First-principles data

GGA-PBEsol run on LiNbO3 (P4mm) finished: atomic volume = 12 Å3/atom [experimental value: LiNbO3 (R3c): volume 10.55 Å³/atom (diffraction)]
GGA-PBE run on Pt2Cu (I4/mcm) finished: N(E) within ~0.2 eV of E_F = 1.063 states/eV per atom
r2SCAN+D3(BJ) run on YTaP2Cl2 (P-6m2) finished: theoretical VBM–CBM gap = 0.0 eV
TPSS run on ScBi2AlO6 (R3) (remark: doubtful: it includes the strain energy of another functional's geometry) finished: ΔH_f = -2.2 eV atom⁻¹
PET-OMat-S (machine-learned potential) run on RuCo2Ni2Si10 (R3m) finished: Voigt–Reuss–Hill shear modulus = 43.97 GPa, VRH Young's modulus = 120.3 GPa, elastic stiffness coefficient c11 = 206.0 GPa, elastic stiffness coefficient c12 = 119.9 GPa, elastic stiffness coefficient c13 = 122.6 GPa, elastic stiffness coefficient c33 = 225.9 GPa
PET-OMAD-S (machine-learned potential) run on SnGe4Se3Te2 (R3m) finished: softest optical mode frequency at q = 0 (negative if unstable) = 39.10 cm-1
rSCAN run on AgAl (R-3m), +2.4% biaxial strain in the (0001) plane finished: N(E) within ~0.2 eV of E_F = 0.328 states/eV per atom, ⟨v_F⟩ = 10.70 10⁵ m/s
r2SCAN meta-GGA run on Sr3NbTi2O9 (P4/mmm) (remark: doubtful: it includes the strain energy of another functional's geometry) finished: ΔH_f = -3.4 eV atom⁻¹
r2SCAN meta-GGA run on Ti2Si3C5 (R3m), +2.4% biaxial strain in the (0001) plane, other dimensions held (remark: doubtful) finished: CBM effective mass = 0.78 m0
GGA-PBEsol run on ZrWO4 (P2/c) finished: N(E) within ~0.4 eV of E_F = 0.609 states/eV per atom
GGA-PBE run on InAlAs2 (Pmn2_1), in the unit cell of GaAlAs2 (remark: doubtful) finished: direction-averaged optical dielectric constant = 10.75, mean long-wavelength refractive index = 3.279
PW91 run on K2SnCl6 (potassium chlorostannate) (Fm-3m), [110] axis strained uniaxially by -1.2% finished: CBM effective mass = 0.52 m0